DFT results

When a (001)-oriented surface of trirutile-type MgTa₂O₆ (9.3 Å film) is calculated with DFT-PBE, the EA is 4.94 eV.
When a (110)-oriented surface of chalcopyrite BeSnP₂ (3.8 Å film) is calculated with HSE06@PBE, the EA is 4.15 eV.
We ran DFT (LDA) on the (11-20) surface of MgZnSe2 in P3m1 (8.2 Å film) and found that its EA is 3.94 eV.
We ran DFT (r2SCAN) on a two-dimensional crystal of BN in Fmm2 (5 layers) and found that its EA is 1.19 eV. Experiment gives BN (cubic, F-43m) an electron affinity of -0.3 eV.
We ran DFT (r2SCAN) on a (0001)-oriented surface of α-quartz SiO₂ (5.5 Å film) and found that its EA is 4.38 eV. Experiment gives SiO2 (amorphous) an electron affinity of 0.9 eV (300 K, approximate).
When a (010)-oriented surface of BiSb₃Se₂Te₄ in Cm (4.2 Å film) is calculated with DFT-PBE, the EA is 3.57 eV.
When a two-dimensional crystal of 2H-WS₂ (3 layers) is calculated with DFT (LDA), the EA is 4.26 eV. When WS2 (R3m) is measured, the electron affinity is 3.62 eV (film, 1 layer, inverse photoemission with UPS).
When the (11-20) surface of InAlN2 in P3m1 (6.6 Å film) is calculated with DFT-PBEsol, the EA is 4.33 eV.
When a sheet of InGa3Se4 in Cm (2 layers) is calculated with rev-vdW-DF2 (remark: doubtful), the EA is 4.49 eV.
When a (0001)-oriented surface of β-Ge₃N₄ in P6₃/m (6.2 Å film) is calculated with DFT (r2SCAN), the EA is 4.88 eV.
When a (100)-oriented surface of RuAsN in Pmn2₁ (5.7 Å film) is calculated with DFT (r2SCAN), the EA is 4.79 eV.
We ran PBE+D3(BJ) on a sheet of Sc2BiSbSe4Te2 in Cm (1 layer) (remark: doubtful) and found that its EA is 3.20 eV.